trigonal In6N3PAs2 (space group P3m1), P3m1 order with 0% unlike pairs; PET-MAD-S 1.6 (machine-learned potential); volume 20.9 Å³ per atom
monoclinic C2H5Cl (space group P2_1/c), at 1 GPa; r2SCAN+D4; volume 9.4 Å³ per atom; vs experiment: C2H5Cl (P21/c) at ambient pressure: volume = 10.85 Å³/atom (100 K, diffraction)
tetragonal CoPdSr2Si2 (space group P-4m2); MS-PBEl; formation energy -0.47 eV per atom
AgInTe2 (space group I-42d); PBEsol; shear modulus (Hill average) 14.39 GPa; Young's modulus (Hill average) 38.96 GPa; elastic constant C11 56.07 GPa; elastic constant C12 38.63 GPa; elastic constant C13 38.61 GPa; elastic constant C33 55.90 GPa